First-principles data

According to MACE-MPA-0 (machine-learned potential), AgSbOS [P3m1] (remark: doubtful: it relaxed to a cell whose proportions differ from the given one's by over 8%) has a volume of 22.4 Å³/atom.

At the DFT-PBEsol level, scandium manganese silicide (ScMnSi) [P6̄2m] (in the ferromagnetic phase) shows a formation energy of -0.66 eV/atom.

At the rigid-ion Morse (force field) level, MgZnO2 [P3m1] (-1.6% uniaxial strain along [0001]) shows an energy relative to the unstrained cell of 0.580 meV/atom and a uniaxial stress, positive in tension of -0.915 GPa.

At the PET-MAD-S 1.6 (machine-learned potential) level, PtPdSe₂S₂ [P2₁/c] (biaxial ε∥ = +0.8%, (001) plane) shows a volume of 22.8 Å³/atom.

According to DFT-r2SCAN, SrPb₃ intermetallic [Pm3̄m] (biaxial ε∥ = +3%, (111) plane) has a density of states within about 0.2 eV of the Fermi level of 0.347 states/eV per atom, an energy relative to the unstrained cell of 12.20 meV/atom and a mean in-plane stress, positive in tension of 1.905 GPa.

According to DFT-PBE, indium gallium aluminum oxide (InGaAl₂O₆) [R3] has a formation energy of -2.31 eV/atom.

According to PBE+D3(BJ), WMoS2Se2 [P-6m2] (-3% biaxial strain in the (0001) plane) has a calculated smallest direct gap of 1.440 eV. In the lab, WMoS2Se2 (alloy, P63/mmc) shows an optical gap of 1.74 eV (nanostructure, UV-Vis absorbance).

At the DFT-PBE level, Mn₂₃B₃C₃ [R3m] shows a largest spin moment on one atom of 2.190 μB.

At the PET-OMat-S (machine-learned potential) level, Mg₄HfSnSi₂N₈ [P1] shows a shear modulus (Hill average) of 76.87 GPa, a Young's modulus (Hill average) of 195.0 GPa, a Poisson's ratio (Hill average) of 0.269, a longitudinal speed of sound in a polycrystal of 7.213 km/s, a transverse speed of sound in a polycrystal of 4.058 km/s and an elastic Debye temperature of 579.1 K.

At the HSE06@PBE level, a sheet of PbBrI shows a calculated band gap of 3.44 eV.

At the DFT (LDA) level, GeSi7 [Amm2] shows a hole mass (harmonic mean over directions) of 0.210 m_e.

According to DFT-PBEsol, copper indium aluminum oxide (Cu₃In₂AlO₆) [P3̄m1] ((101̄0) plane strained biaxially by +1%, remaining dimensions unchanged) has a mean distance to the nearest neighbour of 1.916 Å, a shortest distance from O to its first shell of neighbours of 1.849 Å and a longest distance from O to its first shell of neighbours of 2.040 Å.

According to AM05, hexagonal-diamond germanium [P6₃/mmc] (ε_[112̄0] = +2.4%, uniaxial) has a volume of 23.5 Å³/atom. Experiment gives unstrained Ge (Fd-3m) a volume of 22.64 Å³/atom (298 K, diffraction).

At the DFT-PBE level, PbTi2SnO6 [P4/mmm] shows a volume of 12.4 Å³/atom.

According to DFT-PBE, potassium molybdenum oxide (KMoO₄) [I4₁/a] has a density of 3.204 g/cm³, a mean distance to the nearest neighbour of 1.953 Å, a lattice constant a of 5.804 Å, a lattice constant c of 12.25 Å and a mean distance from the Mo site to its 4 nearest neighbours of 1.784 Å.

According to DFT-PBE, Nb₂AsP [Imm2] has a longest distance from As to its first shell of neighbours of 2.632 Å.

At the DFT-HSE06 level, a sheet of CdCl2 shows an ionization potential of 8.89 eV.

According to rev-vdW-DF2, VWSe2Te2 [P3m1] has a formation energy of -0.39 eV/atom.

According to DFT-r2SCAN, gadolinium cobalt boride (GdCo₃B₂) [P6/mmm] has a magnetic moment of 1.32 μB/atom. When it is measured, the saturation moment per atom is 1.07 μB.

According to GW (G0W0@PBE), scandium indium aluminum oxide (Sc₂InAlO₆) [R3] has a calculated band gap of 5.42 eV.

At the PBE+SOC level, CuAu-ordered Ga₂PAs [P4̄m2] ((001) plane strained biaxially by +1%, remaining dimensions unchanged) shows a calculated band gap of 0.65 eV. In the lab, unstrained GaP0.5As0.5 (alloy, F-43m) shows a band gap of 2.05 eV.

According to PET-MAD-S 1.6 (machine-learned potential), Ti₂P₄Te [P6̄m2] has an elastic constant C11 of 86.13 GPa, an elastic constant C12 of 92.61 GPa, an elastic constant C13 of 24.33 GPa, an elastic constant C33 of 170.3 GPa and an elastic constant C44 of 10.95 GPa.

According to DFT-PBE, silver iodide (Ag₂I₃) [R3̄c] has a formation energy of -0.24 eV/atom.

At the MACE-MPA-0 (machine-learned potential) level, PbSi₂C₂Sn [Imm2] shows a volume of 18.3 Å³/atom.

According to DFT-PBE, NbTi2Si6 [C222] (+1.5% uniaxial strain along [010]) has a calculated band gap of 0.00 eV.

At the DFT-r2SCAN level, hafnium zirconium tin selenide (Hf₂Zr₂SnSe₁₀) [R3̄m] shows a density of states within about 0.4 eV of the Fermi level of 0.285 states/eV per atom.

According to WC, BaMgOS [R3m] has a calculated band gap of 2.53 eV.

According to rigid-ion Morse (force field), magnesium nickel chromium oxide (MgNiCr₄O₈) [F4̄3m] (biaxial ε∥ = +2.4%, (111) plane) has an energy relative to the unstrained cell of 12.19 meV/atom and a mean in-plane stress, positive in tension of 7.506 GPa.

At the DFT-PBEsol level, CSi₅N₈ [I4̄] (-1.5% [001] uniaxial strain, lateral dimensions fixed) shows an electron effective mass of 0.54 m_e.

At the DFT-PBE level, Ni₂Bi₃ intermetallic [P3̄m1] shows a formation energy of 0.13 eV/atom.

At the DFT-PBE level, niobium vanadium tin germanide (Nb₃V₃SnGe) [Pmm2] (ε_[010] = -0.8%, uniaxial) shows a calculated band gap of 0.00 eV.

According to BKS (force field), stishovite (SiO2) [P42/mnm] (+2.4% uniaxial strain along [110]) has a volume of 7.7 Å³/atom. In experiments on unstrained SiO2 (P42/mnm), the volume is 7.75 Å³/atom (diffraction).